Computed values

At the DFT-PBEsol level, Au5Sn [R32] shows a lattice parameter a of 5.080 Å, a c-axis length of 14.40 Å, a crystal density of 17.09 g/cc, a mean NN distance of 2.896 Å and a min. internuclear distance of 2.881 Å. Experiment gives it a = 5.092, c = 14.333 Å (diffraction) and a density of 17.08 g/cm³ (ζ', hcp).
According to DFT-r2SCAN, the (110) surface of Rh5Zn4Si [P4/mmm] (6.2 Å film) has a work function Φ of 4.89 eV.
According to MACE-MPA-0 (machine-learned potential), the (110) surface of chalcopyrite zinc germanium nitride (8.0 Å film) has a γ_surf of 1.64 J m⁻².
According to optB88-vdW, substitutional Cu on the Ag site in Mg2NiAg [Fm-3m] (1 in 8) has an average DOS within approximately ±0.4 eV of the Fermi level of 0.429 states/eV per atom.
At the DFT-r2SCAN level, a neutral N vacancy in Sr6AuN [C2/m] (32-atom cell) shows an average outward displacement of the defect's nearest neighbors of 0.338 Å and a largest atomic shift in the host crystal of 0.404 Å.
According to r2SCAN+rVV10, a two-dimensional crystal of InSbGeTe4 [R3m] (2 layers) (remark: doubtful) has an E_vac − E_CBM of 5.38 eV.
At the WC level, a neutral Mg vacancy (11-fold site) in Mg4In2N [I41/amd] (28-atom cell) shows an average DOS within approximately ±0.4 eV of the Fermi level of 0.261 states/eV per atom.
At the DFT-HSE06 level, substitutional Pt on the Pd site (next to 4 Cu, 5 Pd and 3 Y) in Y2Pd5Cu5 [Pmmm] (1 in 10) shows a substitution energy of -0.27 eV.
At the DFT-r2SCAN level, substitutional Nb on the Sn site in D019 Ti3Sn (1 in 6) shows a lattice parameter a of 5.884 Å, a c-axis length of 4.761 Å, a mean dopant-site bond length (CN = 12) of 2.892 Å and a per-atom volume change ΔV/V0 of 0.100 %.
At the DFT-r2SCAN level, Sc6SeS5 [C2/m] shows an average DOS within approximately ±0.4 eV of the Fermi level of 0.504 states/eV per atom.
According to rVV10, SiBiTe3 [R-3] has a lowest zone-center optical phonon frequency (negative if imaginary) of 27.94 cm-1.
At the rVV10 level, substitutional Te on the Se site in ordered PbCdS1.5Se0.5 [R-3m] (1 in 4) (remark: doubtful: it includes the strain energy of another functional's geometry) shows a substitution energy of 0.72 eV.